Compound & Symmetry & Case & Theory & Remark & Result & observed \\
\hline
Mg2Zn2OTe3 & Cm & - & r²SCAN & - & mean distance between the oxygen site and the 4 closest atoms 2.147 angstrom & - \\
VPt3 & Pm-3m & +2% uniaxial strain along [111], other dimensions held & HSE & without LO-TO splitting & ω$_{max}$(Γ) 196 cm⁻¹ & - \\
AlN & P42/mnm & - & GGA-PBEsol & - & lowest optical phonon frequency at Γ (imaginary shown as negative) 142.6 cm⁻¹; average lattice thermal conductivity at 300 K 214.9 W/(m·K); κ$_L$ perpendicular to c at 300 K 185.1 W/(m·K); c-axis phonon thermal conductivity κ$_{ph}$ at T = 300 K 274.6 W/(m·K); mean phonon thermal conductivity κ$_{ph}$ at 300 K, excluding phonon-isotope scattering 215.2 W/(m·K) & AlN (P63mc): thermal conductivity 180 W/(m K) (substrate ceramic), thermal conductivity 285 W/(m K) (295 K), thermal conductivity 2.5 W/(cm K), or 250 W/(m K) (single crystal, 300 K, grown by sublimation) \\
orthorhombic Ca$_2$CuO$_3$ & #71 & - & r2SCAN+rVV10 & - & cell volume per atom 12.3 Å3/atom & volume 12.56 Å³/atom (diffraction) \\
triclinic TeSe$_3$O & #1 & (010) in-plane biaxial strain of +1% & GGA-PBEsol & - & E$_{strain}$ 0.393 meV/atom; average in-plane stress (tensile positive) 0.262 GPa & - \\
tetragonal ZrTaNbRu$_3$ & #99 & - & GGA-PBEsol & - & bulk modulus K 224 GPa & - \\
rhombohedral CdGaSbTe & #160 & - & optB88-vdW & without LO-TO splitting & ω$_{max}$(Γ) 190 cm⁻¹ & - \\
WTa & Fd-3m & on the lattice of WMo & r²SCAN & - & near-Fermi-level density of states (DOS, window half-width ≈ 0.2 eV) 0.637 states/eV per atom; ħω_p (directional average) 8.450 eV; ρ$_{0λ}$ averaged over transport directions 6.146 10⁻¹⁶ Ω m² & - \\